Calculated properties

According to SevenNet-0 (machine-learned potential), MgZnO₂ (space group Cm) has a cell volume per atom of 12 Å^3/atom.
According to mBJ, LiNbO3-type nickel titanium trioxide has a net magnetization of 0.0 μ_B/atom. Experiment gives NiTiO3 (R-3) a saturation moment per atom of 0.446 μB (in a saturating field, 1.5 K, pulsed-field magnetisation).
According to LDA, PdPt (space group Imma) has a calculated density of 17.28 g/cm3, a mean nearest-neighbour (NN) spacing of 2.736 Å, a cell length a of 5.471 Å, a b-axis length of 7.736 Å and a c-axis lattice parameter of 5.476 Å.
According to GGA-PBEsol, CsLiBi2O6 (space group R3) has a ΔHf of -1.0 eV/atom.
At the PBE+D3(BJ) level, WMoS₃Te (space group P3m1) (ε_biax = +3% in the (0001) plane, all other strains zero) shows a strain-induced change in total energy of 23.96 meV/atom and an average in-plane stress (σxx + σyy)/2 (tensile > 0) of 6.626 GPa.
According to rSCAN, a sheet of AsP (-0.75% biaxial strain in its plane) has an electron affinity χ of 4.0 eV.
According to LDA, WMoS4 (space group P-6m2) (+2% biaxial strain in the (0001) plane, other dimensions held) has a lowest zone-centre optic mode frequency (negative when imaginary) of 34.32 cm^-1.
According to MACE-MPA-0+D3(BJ) (machine-learned potential), Sn₂S₃Se (space group Cm) (-0.75% (100) biaxial strain) has a strain-induced change in total energy of 1.366 meV/atom and an average in-plane stress (σxx + σyy)/2 (tensile > 0) of -1.294 GPa.
According to GGA-PBEsol, Sn3Ge5 (space group Pm) (at 2 GPa) has a mean density of states in a window of roughly ±0.4 eV centred on EF of 0.081 states/eV per atom.
According to SevenNet-l3i5+D3(BJ) (machine-learned potential), LiBeN (space group P2₁/c) has a ΔHf of -1.0 eV/atom.
At the GGA-PBE level, Ru₂CoNiSi₈ (space group P2/m) shows a cell volume per atom of 14 Å^3/atom.
At the GGA-PBEsol level, LiRhIn₂ (space group Fm-3m) shows a mean density of states in a window of roughly ±0.2 eV centred on EF of 0.369 states/eV per atom and a mean magnitude of the group velocity on the Fermi surface of 9.025 10⁵ m/s.
According to r²SCAN, Hf2Ag (space group I4/mmm) has a mean density of states in a window of roughly ±0.2 eV centred on EF of 0.358 states/eV per atom and a mean magnitude of the group velocity on the Fermi surface of 5.044 10⁵ m/s.
At the GGA-PBE level, germanium(IV) oxide (space group Pnma) (remark: without LO-TO splitting) shows a highest-frequency Γ mode without LO–TO splitting of 874 cm^-1. In experiments on GeO2 (rutile-type, P42/mnm), the highest zone-centre phonon is 873 cm⁻¹ (300 K, micro-Raman spectroscopy).
At the r²SCAN level, a two-dimensional crystal of In₂TeSe shows an electron effective mass of 0.45 mₑ.
According to GGA-PBE, SrNaIn₂ (space group Fm-3m) has a lowest zone-centre optic mode frequency (negative when imaginary) of 54.98 cm^-1.
At the GGA-PBEsol level, molybdenum diphosphide (space group C2/m) (+1% [010] uniaxial strain) shows a longest P–X distance (X = first-shell neighbor) of 2.752 Å and a mean transverse strain ε_trans of -0.164 %.
According to GGA-PBE, YScGaN₃ (space group Imm2) has a lowest zone-centre optic mode frequency (negative when imaginary) of -171.4 cm^-1, a relative permittivity εr (electronic contribution, averaged over directions) of 9.895 and a polarization-averaged long-wavelength refractive index of 3.146.
At the WC level, ZnCd2WN4 (space group Pc) shows a theoretical smallest direct gap of 1.495 eV.
At the GGA-PBE level, TaNbTe₅ (space group Pm) shows a cell length a of 5.543 Å, a b-axis length of 5.575 Å, a c-axis lattice parameter of 8.598 Å, a calculated density of 5.981 g/cm3, a mean nearest-neighbour (NN) spacing of 2.716 Å and a β (conventional cell) of 107.7 deg.
At the PET-OMAD-S (machine-learned potential) level, ZrTi₃Si₄ (space group Pm) (remark: without LO-TO splitting) shows a highest-frequency Γ mode without LO–TO splitting of 444 cm^-1.
At the r²SCAN level, a two-dimensional crystal of W₃SSe₅ (remark: doubtful) shows an electron affinity χ of 3.6 eV.
At the PET-OMat-S+D3(BJ) (machine-learned potential) level, WMoO4 (space group P-6m2) (-1% biaxial strain in the (0001) plane) shows a cell volume per atom of 11 Å^3/atom.
According to r²SCAN, B2NP (space group P-3m1) (remark: doubtful: it includes the strain energy of another functional's geometry) has a ΔHf of 1.3 eV/atom.